Compound, Space group, Case, Theory, Remark, Result, measured
LuScSi2O7, C2, at 8 GPa, r2SCAN meta-GGA, -, lattice constant a 6.595 Å; lattice constant b 8.437 Å; lattice constant c 4.626 Å; density 5.107 g/cm³; mean distance to the nearest neighbour 1.705 Å, -
Be4Se3S, P-43m, -2% biaxial strain in the (111) plane, PET-OMat-S (machine-learned potential), -, "energy relative to the unstrained cell 8.272 meV/atom; mean in-plane stress, positive in tension -4.132 GPa", -
LiBe2SiGe, "P4/nmm, tetragonal", -0.5% biaxial strain in the (001) plane, DFT (PBE), -, strain normal to the (001) plane 0.168 %, -
ordered Mg0.5Zn0.5O, "Pmn21, orthorhombic", "+1% biaxial strain in the (001) plane, other dimensions held", PBE+D3(BJ), -, "energy relative to the unstrained cell 2.134 meV/atom; mean in-plane stress, positive in tension 2.611 GPa", -
GaAl2Sb3, "I-4m2, tetragonal", -, DFT (PBE), -, mean electron effective mass 0.05 electron masses, -
ZrV3N4, "Cmmm, orthorhombic", -, PET-OMat-S (machine-learned potential), not the ground state, lowest optical phonon at the zone centre (negative if imaginary) -172.4 cm⁻¹, -
ordered Sc0.8Ga0.2N, "I4/mmm, tetragonal", -, DFT (PBE), doubtful: the gap is so narrow that the bands may be crossed or inverted, calculated band gap 0.11 eV, -
Hf8C3N3, Cm, Cm order with 67% unlike pairs, SevenNet-0 (machine-learned potential), -, formation energy -1.23 eV per atom, -
alpha-NaS, -, at 2 GPa, DFT (PBE), -, change in volume -6.216 %, -
HfZr2TiO8, "P2, monoclinic", P2 order with 75% unlike pairs, SevenNet-0+D3(BJ) (machine-learned potential), -, volume 13.8 Å³ per atom, -
HfSiO4, "R-3m, rhombohedral", -, TPSS, -, mean electron effective mass 0.84 electron masses, -
ordered Sn0.5Si0.5O2, "Cmmm, orthorhombic", -, GW (G0W0 from PBE), -, calculated smallest direct gap 4.137 eV, -
CoNi2Pd2, "R3m, rhombohedral", -, EAM (force field), -, shear modulus (Hill average) 53.04 GPa; Young's modulus (Hill average) 143.0 GPa; elastic constant C11 246.2 GPa; elastic constant C12 121.4 GPa; elastic constant C13 104.2 GPa; elastic constant C33 261.0 GPa, -
ordered WSe1.75Te0.25, "P3m1, trigonal", -1.5% biaxial strain in the (0001) plane, PBE0@PBE, -, calculated smallest direct gap 2.400 eV, -
Ti3W3Ru7, R3m, +1.2% biaxial strain in the (0001) plane, DFT (PBEsol), -, strain normal to the (0001) plane -1.075 %, -
Co3PtSi4, "R3, rhombohedral", +1.2% shear strain between [0001] and [1-100], MACE-MPA-0 (machine-learned potential), -, energy relative to the unstrained cell 0.392 meV/atom; shear stress 0.896 GPa, -
MgZnAl4O8, "F-43m, cubic", -, DFT (PBEsol), -, Poisson's ratio (Hill average) 0.280; longitudinal speed of sound in a polycrystal 9.043 km/s; transverse speed of sound in a polycrystal 4.996 km/s; elastic Debye temperature 782.7 K, -
CoAg, "P3m1, trigonal", spins alternating (11-20) planes, DFT-LDA, -, density of states within about 0.2 eV of the Fermi level 1.416 states/eV per atom; largest spin moment on one atom 1.241 μB, -
ordered Cd0.75Hg0.25S, "P3m1, trigonal", "+2% uniaxial strain along [11-20], other dimensions held", PBE0@PBE, -, calculated smallest direct gap 2.107 eV, -
Au3Sn2Bi2, "Cm, monoclinic", at 9 GPa, DFT (PBEsol), -, volume 22.1 Å³ per atom, -
ordered Sc0.5In0.5N, "R-3m, rhombohedral", -, DFT (PBE), without LO-TO splitting, highest zone-center phonon frequency 565 cm⁻¹, -
Mg2SnGeO6, "R3, rhombohedral", +0.8% uniaxial strain along [1-100], DFT (PBEsol), -, "energy relative to the unstrained cell 0.467 meV/atom; uniaxial stress, positive in tension 1.986 GPa", -
In2SeS, -, sheet, SevenNet-l3i5+D3(BJ) (machine-learned potential), -, lowest optical phonon at the zone centre (negative if imaginary) 28.83 cm⁻¹, -
ordered Hf0.25Zr0.75O2, "P-4m2, tetragonal", +0.8% uniaxial strain along [110], DFT (PBE), -, "energy relative to the unstrained cell 0.841 meV/atom; uniaxial stress, positive in tension 3.122 GPa", -
Ge2Si, I-4m2, -, GFN1-xTB (tight binding), without LO-TO splitting, highest zone-center phonon frequency 325 cm⁻¹, -
GeSSe, -, two-dimensional structure, HSE06 hybrid DFT, "doubtful: the step to a band edge, which was taken from another method's bands, may not hold here", electron affinity 5.64 eV, -
ZnCdSb2O7, Imma, -, MACE-MPA-0 (machine-learned potential), -, volume 12.5 Å³ per atom, -
Ca6SiGeN2, "Fm-3m, cubic", -, MACE-MPA-0 (machine-learned potential), -, bulk modulus 46 GPa, -
Ba2YGaTe5, "Cmc21, orthorhombic", "-3.6% uniaxial strain along [001], other dimensions held", DFT (PBE), -, calculated band gap 0.26 eV, "unstrained Ba2YGaTe5 (Cmc21): band gap = 1.08 eV (powder, diffuse reflectance)"
AgSbCl4, "C2/m, monoclinic", +3% biaxial strain in the (100) plane, PBE+D3(BJ), doubtful, mean electron effective mass 0.81 electron masses, -
ordered W0.5Mo0.5O3, "P4mm, tetragonal", -, DFT (PBE), -, formation energy -2.03 eV per atom, -
HfTiSi2O8, "Pmmm, orthorhombic", -, HSE06 hybrid DFT, -, calculated band gap 3.12 eV, -